{"formula": "double perovskite Sr2MgWO6", "sg": "I4/m", "experimental value": "highest zone-centre phonon = 857 cm⁻¹ (powder, Raman)", "xc": "PBE", "remark": "without LO-TO splitting", "highest-frequency Γ mode without LO–TO splitting [1/cm]": 811}
{"formula": "hexagonal Ge2Sb2Te5", "sg": "P-3m1", "case": "-1% biaxial strain in the (0001) plane", "xc": "rev-vdW-DF2", "out-of-plane strain normal to (0001) [%]": 1.008}
{"formula": "dhcp Al", "experimental value": "Al (Fm-3m): volume = 16.60 Å³/atom (diffraction)", "xc": "r2SCAN", "atomic volume [A^3/atom]": 16.0}
{"formula": "Sn2Si3CGe4", "sg": "Imm2", "case": "+2% biaxial strain in (001), no Poisson relaxation", "xc": "GFN1-xTB (tight binding)", "energy difference ΔE with respect to the unstrained lattice [meV/atom]": 9.815, "average in-plane normal stress (+ tensile, − compressive) [GPa]": 3.473}
{"formula": "Nb3V3Sn2", "sg": "R32", "case": "-0.8% (0001) biaxial strain", "xc": "WC", "DOS within ~0.2 eV of EF [states/eV per atom]": 1.417, "energy difference ΔE with respect to the unstrained lattice [meV/atom]": 1.599, "average in-plane normal stress (+ tensile, − compressive) [GPa]": -1.565}
{"formula": "Sn4ZrSe9Te", "sg": "P3m1", "xc": "PBE+rVV10L", "remark": "doubtful: it includes the strain energy of another functional's geometry", "E_form [eV/atom]": -0.51}
{"formula": "tetragonal K2SnBr6", "sg": "P4/mnc", "case": "-1% uniaxial deformation along [100]", "xc": "HSE06@PBE", "calculated smallest direct gap [eV]": 2.583}
{"formula": "BaFe4Cu5Sn4", "sg": "I4/mcm", "xc": "PBE", "net magnetic moment μ [Bohr magnetons per atom]": 0.00}
{"formula": "Pb3SnS2Se2", "sg": "Pmmm", "xc": "PET-OMAD-S (machine-learned potential)", "incompressibility [GPa]": 52}
{"formula": "wurtzite BN", "case": "+0.5% (10-10) biaxial strain", "experimental value": "unstrained BN (cubic, F-43m): refractive index = 2.12; unstrained BN (phase not stated): electronic permittivity = 4.5 (optical dielectric constant)", "xc": "PW91", "mean high-frequency relative permittivity": 4.598, "isotropically averaged refractive index n(λ → ∞)": 2.144}
{"formula": "WO3", "sg": "P4/nmm", "case": "+1% uniaxial deformation along [110]", "xc": "PBEsol", "minimum optical phonon frequency ω_min at the Γ point (imaginary modes negative) [1/cm]": -239.9}
{"formula": "Pb2ZnSeTe2", "sg": "P3m1", "xc": "PBE", "directionally averaged hole effective mass (harmonic mean) [m_e]": 0.549}
{"formula": "Zr3Te2S", "sg": "R32", "xc": "PBE", "unit-cell edge length a [Å]": 6.388, "c lattice constant [Å]": 11.25, "mass density [g/cm³]": 7.031, "mean nearest-neighbour distance [Å]": 2.810, "min. Zr–1NN distance [Å]": 2.789, "longest Zr–X distance (X = first-shell neighbor) [Å]": 2.882}
{"formula": "Sc3Co2Ge3", "sg": "Cmcm", "case": "-1% (001) biaxial strain", "xc": "LAK", "calculated electronic band gap [eV]": 0.00}
{"formula": "Y2F3Cl3", "sg": "P-6m2", "xc": "BLYP", "remark": "doubtful", "directionally averaged hole effective mass (harmonic mean) [m_e]": 1.084}
{"formula": "hexagonal close-packed Ni", "case": "starting from hexagonal close packing", "experimental value": "Ni (Fm-3m): volume = 10.94 Å³/atom (diffraction)", "xc": "PBEsol", "atomic volume [A^3/atom]": 10.4}
{"formula": "rutile-type IrO2", "xc": "PBE", "DOS within ~0.2 eV of EF [states/eV per atom]": 0.489}
{"formula": "In2NP", "sg": "P3m1", "case": "+0.8% (10-10) biaxial strain", "xc": "PET-OMat-S (machine-learned potential)", "atomic volume [A^3/atom]": 21.2}
{"formula": "perovskite BaZrS3", "sg": "Pnma", "case": "-4.5% biaxial strain in the (010) plane", "experimental value": "unstrained BaZrS3 (distorted perovskite, Pnma): band gap = 1.7 eV (powder, photoluminescence and diffuse reflectance)", "xc": "HSE06@PBE", "calculated smallest direct gap [eV]": 1.542}
{"formula": "NaInF4", "sg": "R-3m", "xc": "SevenNet-0 (machine-learned potential)", "Voigt–Reuss–Hill shear modulus [GPa]": 21.84, "Hill Young's modulus EH [GPa]": 58.22, "C11 [GPa]": 102.5, "C12 [GPa]": 64.61, "C13 [GPa]": 34.10, "C33 [GPa]": 72.41}
{"formula": "Au3Sn2Cu2Al2", "sg": "P3m1", "xc": "WC", "DOS within ~0.2 eV of EF [states/eV per atom]": 0.319}
{"formula": "WHf2SiO8", "sg": "Imm2", "xc": "PBEsol", "mass density [g/cm³]": 8.923, "mean nearest-neighbour distance [Å]": 1.891, "unit-cell edge length a [Å]": 6.467, "cell parameter along the b axis [Å]": 6.672, "c lattice constant [Å]": 6.011, "mean distance d_avg of the 6 nearest atoms from the W site [Å]": 2.021}
{"formula": "ErFeNiSi2", "sg": "I-4m2", "xc": "PBE", "net magnetic moment μ [Bohr magnetons per atom]": 0.53}
{"formula": "FeRhPtAl", "sg": "Pmmm", "case": "at 4.5 GPa", "xc": "optB88-vdW", "DOS within ~0.2 eV of EF [states/eV per atom]": 0.793, "mean Fermi velocity ⟨vF⟩ [10⁵ m/s]": 2.853, "spin polarisation near the Fermi level [%]": -73.02, "highest spin magnetic moment among all atomic sites [Bohr magnetons]": 2.986}